Formula, Symmetry, Case, Functional, Remark, Result, observed
Mg3Sr4, -, "(110)-oriented film, ~9 Å thick, outermost Mg replaced by Zn", SG4, doubtful, density of states within about 0.2 eV of the Fermi level 0.810 states/eV per atom, -
TlRuOCl4, C2/m, "2D sheet, layer number N = 1", optPBE-vdW, doubtful, density of states within about 0.2 eV of the Fermi level 0.440 states/eV per atom, -
Sc2Pt2Ga, Immm, "(100) surface, 4.2 Å film", HSE, -, density of states within about 0.2 eV of the Fermi level 0.533 states/eV per atom, -
Ta4NbC5, -, "(001) film, about 9 Å thick, with Hf for the outermost Ta", r²SCAN, -, density of states within about 0.2 eV of the Fermi level 0.175 states/eV per atom, -
Au3Pt, P-6m2, "(11-20) surface plane, 5.6 Å thin film", r²SCAN, -, density of states within about 0.2 eV of the Fermi level 0.444 states/eV per atom, -
GaAu5Sc6, Cmmm, "(0 1 0) surface plane, 7.1 Å thin film", r²SCAN, doubtful, density of states within about 0.2 eV of the Fermi level 0.780 states/eV per atom, -
hexagonal FeGe, -, -, GGA-PBEsol, -, density of states within about 0.2 eV of the Fermi level 0.772 states/eV per atom; spin polarisation near the Fermi level -56.05 %; largest spin moment on one atom 1.371 μB, "ordered moment = 1.7 μB (for Fe, roughly)"
Ni2SrP2, I4/mmm, "(1 0 0) surface plane, 7.8 Å thin film", GGA-PBEsol, -, density of states within about 0.2 eV of the Fermi level 0.732 states/eV per atom, -
Cu3La2Si, P6_3/mmc, "(10-10) surface plane, 14.3 Å thin film", vdW-DF3-opt1, -, density of states within about 0.2 eV of the Fermi level 0.647 states/eV per atom, -
AlZnSrBa, R3m, "(11-20) surface plane, 4.5 Å thin film", DFT-LDA, -, density of states within about 0.2 eV of the Fermi level 1.156 states/eV per atom, -
AgMg3Sr4, P4/mmm, "(1 1 0) surface plane, 14.3 Å thin film", DFT-LDA, -, density of states within about 0.2 eV of the Fermi level 0.784 states/eV per atom, -
WVAsP, Pmn2_1, -, GGA-PBEsol, -, density of states within about 0.2 eV of the Fermi level 0.606 states/eV per atom, -
Ba2Ag, P-3m1, "(10-10) surface, 16.4 Å film", r²SCAN, -, density of states within about 0.2 eV of the Fermi level 0.991 states/eV per atom, -
Pt2CoFe, I4/mmm, "(1 0 0) surface plane, 9.4 Å thin film", HSE, -, density of states within about 0.2 eV of the Fermi level 0.339 states/eV per atom; spin polarisation near the Fermi level -35.43 %; largest spin moment on one atom 3.647 μB, -
ZnIr2Sc3, P4/mmm, "(1 0 1) surface plane, 12.1 Å thin film", r2SCAN+D3(BJ)-ATM, -, density of states within about 0.2 eV of the Fermi level 0.558 states/eV per atom, -
AgPtSc, P4/nmm, "(1 0 0) surface plane, 8.7 Å thin film", HSEsol+SOC, doubtful, density of states within about 0.2 eV of the Fermi level 0.371 states/eV per atom, -
MnV10, C2/m, "(0 0 1) surface plane, 9.7 Å thin film", r²SCAN, -, density of states within about 0.2 eV of the Fermi level 1.346 states/eV per atom, -
MnP-type IrSi, -, "(0 1 0) surface plane, 9.7 Å thin film", GGA-PBEsol, -, density of states within about 0.2 eV of the Fermi level 0.511 states/eV per atom, -
Ti4TaC5, I4/m, "(0 0 1) surface plane, 8.7 Å thin film", GGA-PBEsol, -, density of states within about 0.2 eV of the Fermi level 0.249 states/eV per atom, -
Zn3Pd, I4/mmm, -, HSE, -, density of states within about 0.2 eV of the Fermi level 0.260 states/eV per atom, -
Ga2Sc6N, Fm-3m, "(1 1 1) surface plane, 20.1 Å thin film", GGA-PBEsol, -, density of states within about 0.2 eV of the Fermi level 0.941 states/eV per atom, -
AgZrMg, P4/nmm, "(1 1 0) surface plane, 11.6 Å thin film", optB88-vdW, -, density of states within about 0.2 eV of the Fermi level 0.780 states/eV per atom, -
Cu2Pd3, P4/mmm, -, r²SCAN, -, density of states within about 0.2 eV of the Fermi level 0.898 states/eV per atom, -
Cu5Pd2Rh, I4/mmm, "(1 0 0) surface plane, 7.6 Å thin film", r²SCAN, doubtful, density of states within about 0.2 eV of the Fermi level 0.838 states/eV per atom, -
ZrAg4, -, "(001) film, about 14 Å thick ({110} on the underlying cubic axes), with Cd for the outermost Ag", GGA-PBEsol, -, density of states within about 0.2 eV of the Fermi level 0.653 states/eV per atom, -
CoRuSc4, I422, -, r2SCAN+rVV10, -, density of states within about 0.2 eV of the Fermi level 0.916 states/eV per atom, -
TaNb2Co9, -, "(0001) film, about 12 Å thick (on the ordered crystal's own axes), with Al for the outermost Co", GGA-PBEsol, -, density of states within about 0.2 eV of the Fermi level 0.935 states/eV per atom; spin polarisation near the Fermi level -5.68 %; largest spin moment on one atom 0.211 μB, -
In5Ti2Zr, I4/mmm, "(1 0 0) surface plane, 10.6 Å thin film", HSE, -, density of states within about 0.2 eV of the Fermi level 0.558 states/eV per atom, -
Au4InSnSb2, I4/mmm, -, r²SCAN, doubtful, density of states within about 0.2 eV of the Fermi level 0.476 states/eV per atom, -
GaZnSr, P6_3/mmc, "(11-20) surface plane, 6.8 Å thin film", r2SCAN+SOC, doubtful, density of states within about 0.2 eV of the Fermi level 0.725 states/eV per atom, -
LaSc5Al4, P4/mmm, "(110) surface, 9.5 Å film", rev-vdW-DF2, -, density of states within about 0.2 eV of the Fermi level 0.913 states/eV per atom, -
Ti2Zr2C3, C2/m, "(0 0 1) surface plane, 10.5 Å thin film", WC, -, density of states within about 0.2 eV of the Fermi level 0.691 states/eV per atom, -